When Ca5Sb2O2 in I4/mmm is calculated with HSE06 hybrid DFT, the theoretical minimum vertical gap between the valence and conduction bands is 1.14 eV, the density is 3.68 g/cm3 and the signed distance to the hull of all other phases (positive above) is 118 meV/atom.

We ran HSE06 hybrid DFT on InC2N3 in Pm, No. 6 and found that its theoretical minimum vertical gap between the valence and conduction bands is 2.82 eV.

When CsVF6 in R-3 is calculated with HSE06 hybrid DFT, the theoretical minimum vertical gap between the valence and conduction bands is 5.23 eV.

When Na2TiTeO6 in R3, No. 146 is calculated with HSE06 hybrid DFT, the theoretical minimum vertical gap between the valence and conduction bands is 4.51 eV.

When CuZnCl3 in R-3c, No. 167 is calculated with HSE06 hybrid DFT, the theoretical minimum vertical gap between the valence and conduction bands is 2.72 eV.

We ran rev-vdW-DF2 on TlPbF3 in R3c, No. 161 and found that its theoretical minimum vertical gap between the valence and conduction bands is 3.85 eV.

When BaAuTeCl in P4/nmm is calculated with HSE06 hybrid DFT, the theoretical minimum vertical gap between the valence and conduction bands is 0.51 eV.

We ran HSE06 hybrid DFT on BiBr2Cl in C2/m and found that its theoretical minimum vertical gap between the valence and conduction bands is 3.71 eV.

We ran HSE06 hybrid DFT on PaO(IO4) in Pna2_1, No. 33 and found that its theoretical minimum vertical gap between the valence and conduction bands is 4.34 eV and its theoretical band gap with SOC is 3.96 eV.

We ran HSE06 hybrid DFT on Cs3K2ThP3 in P-1, No. 2 and found that its theoretical minimum vertical gap between the valence and conduction bands is 1.84 eV.

We ran HSE06 hybrid DFT on TlLaSe2 in R-3m and found that its theoretical minimum vertical gap between the valence and conduction bands is 2.68 eV.

We ran HSE06 hybrid DFT on ordered Mg0.5Zn0.5O in R-3m, No. 166 and found that its theoretical minimum vertical gap between the valence and conduction bands is 4.11 eV. Measurements on Mg0.5Zn0.5O (alloy, P63mc) find a band gap of 4.5 eV (film).